{"formula": "BiSbSe3", "case": "atomically thin sheet", "xc": "SevenNet-l3i5 (machine-learned potential)", "formation energy [eV per atom]": -0.33}
{"formula": "ordered SnS1.25Se0.75", "sg": "P3m1", "xc": "MACE-MPA-0+D3(BJ) (machine-learned potential)", "formation energy [eV per atom]": -0.49}
{"formula": "FePb2TaO6", "sg": "Fm-3m", "xc": "PBEsol", "formation energy [eV per atom]": -1.81}
{"formula": "B4N3P", "sg": "P-6m2", "xc": "PET-MAD-S 1.6 (machine-learned potential)", "remark": "doubtful: it includes the strain energy of another functional's geometry", "formation energy [eV per atom]": -0.32}
{"formula": "Cr3Ge", "sg": "Pm-3m", "xc": "PBE", "formation energy [eV per atom]": 0.22}
{"formula": "MoNbS4", "sg": "P-6m2", "xc": "PBE", "remark": "doubtful: it includes the strain energy of another functional's geometry", "formation energy [eV per atom]": -0.94}
{"formula": "Cu2ZnSnS4", "sg": "I-4", "xc": "PBE", "formation energy [eV per atom]": -0.46, "measured": "formation enthalpy = -467.6 kJ/mol"}
{"formula": "AlZnLuC2", "sg": "P-4m2", "xc": "optB88-vdW", "remark": "doubtful: it includes the strain energy of another functional's geometry", "formation energy [eV per atom]": -0.01}